With HSE06@PBE, we obtain for the (1 1 0) face of aluminum tantalate (AlTaO4) (I41md, tetragonal) (thickness t = 4.6 Å) a calculated minimum direct band gap of 5.668 eV.

Measurements on bulk CdTe (cubic, F-43m) find a band gap of 1.45 eV. With HSE06, we obtain for the (1 1 0) face of cadmium telluride (CdTe) (thickness t = 11.7 Å) a calculated minimum direct band gap of 2.010 eV.

As measured, GaAgSSe (alloy, I-42d) has a band gap of 2.33 eV (nanostructure, UV-vis absorption edge extrapolation). Calculations on the (0 1 0) face of GaAgSSe (Cc, monoclinic) (thickness t = 4.1 Å) with PBEsol yield a calculated minimum direct band gap of 2.532 eV.

Measurements on bulk GeS (Pnma) find a smallest direct gap of 1.6 eV (single crystal, room-temperature absorption). Calculations on a 2D slab of alpha-germanium monosulfide (4L) with HSE06@PBE yield a calculated minimum direct band gap of 2.108 eV.

Experimentally, bulk Ga2O3 (β, C2/m) has a smallest direct gap of 4.9 eV (ARPES). With PBE+D3, we obtain for the (1 0 0) face of beta-gallium oxide (C2/m, monoclinic) (thickness t = 18.2 Å) a calculated minimum direct band gap of 1.932 eV.

Calculations on InGaPSb (P3m1) with HSE06+D3(BJ) yield a calculated minimum direct band gap of 0.667 eV.

Experimentally, CdSe (F-43m) has a band gap of 1.7 eV (sphalerite, 300 K, direct). With PBEsol, we obtain for zinc-blende cadmium selenide (F-43m, cubic) a calculated minimum direct band gap of 0.484 eV.

Calculations on the (11-20) face of LiBSe2 (P3m1, trigonal) (thickness t = 5.3 Å) with PBE+D3(BJ) yield a calculated minimum direct band gap of 1.213 eV.

In experiments on bulk MgSiO3 (enstatite, Pbca), the band gap is 8.8 eV (300 K, normal-incidence specular reflectance). With HSE06, we obtain for the (11-20) face of LiNbO3-type magnesium metasilicate (thickness t = 9.8 Å) a calculated minimum direct band gap of 5.051 eV.

Experimentally, Ga0.75Al0.25As (alloy, F-43m) has a band gap of 1.81 eV (film, 300 K, direct, reflectivity). With PBEsol, we obtain for AlGa3As4 (P3m1, trigonal) a calculated minimum direct band gap of 0.576 eV.

Calculations on the (0 0 1) face of HZO (HfZrO4) (P21, monoclinic) (thickness t = 15.6 Å) with HSE06@PBE yield a calculated minimum direct band gap of 4.450 eV.

With PBEsol, we obtain for the (10-10) face of GaAl5N6 (P31m, trigonal) (thickness t = 9.4 Å) a calculated minimum direct band gap of 2.818 eV.

Calculations on a (001) film of HfO2 (about 10 Å thick, with S for the outermost O) with PBE yield a calculated minimum direct band gap of 2.830 eV.

Calculations on ZnCdO2 (P3m1, trigonal) with HSE03 yield a calculated minimum direct band gap of 1.280 eV.

With HSE06@PBE, we obtain for the (0 1 0) face of Ga4P2AsSb (Cm, monoclinic) (thickness t = 10.0 Å) a calculated minimum direct band gap of 1.600 eV.

With PBEsol, we obtain for the (11-20) face of In2CS (P3m1, trigonal) (thickness t = 3.8 Å) a calculated minimum direct band gap of 1.510 eV.

Experiment gives bulk ZnO (zinc blende, F-43m) a band gap of 3.27 eV. With HSE06@PBE, we obtain for the (110) surface of ZnO (F-43m) (9.7 Å film) a calculated minimum direct band gap of 2.796 eV.

Calculations on Pb3S2Se (Immm, orthorhombic) with HSEsol yield a calculated minimum direct band gap of 0.620 eV.

Calculations on the (1 0 0) face of AlGaN2 (Pmn21, orthorhombic) (thickness t = 6.3 Å) with HSE06@PBE yield a calculated minimum direct band gap of 3.468 eV.

With PBE+D3(BJ), we obtain for the (11-20) face of ZnCd2S3 (P3m1, trigonal) (thickness t = 6.1 Å) a calculated minimum direct band gap of 1.934 eV.

In the lab, GaTe0.5Se0.5 (alloy, monoclinic, C2/m) shows a band gap of 1.8 eV (nanostructure, photoluminescence). Calculations on Ga2TeSe (P-3m1, trigonal) with revPBE+D3(BJ) yield a calculated minimum direct band gap of 0.436 eV.

Calculations on a 2D slab of Mo2S2SeTe (Cm, monoclinic) (2L) with HSE06@PBE yield a calculated minimum direct band gap of 1.153 eV.

With PBE+D4, we obtain for a 2D slab of AlBiS3 (P3m1, trigonal) (1L) a calculated minimum direct band gap of 1.909 eV.

As measured, bulk LiBO2 (P21/c) has an optical gap of 7.56 eV (vacuum-UV transmission cutoff). With HSE06@PBE, we obtain for the (110) surface of LiBO2 (I-42d) (4.5 Å film) a calculated minimum direct band gap of 6.997 eV.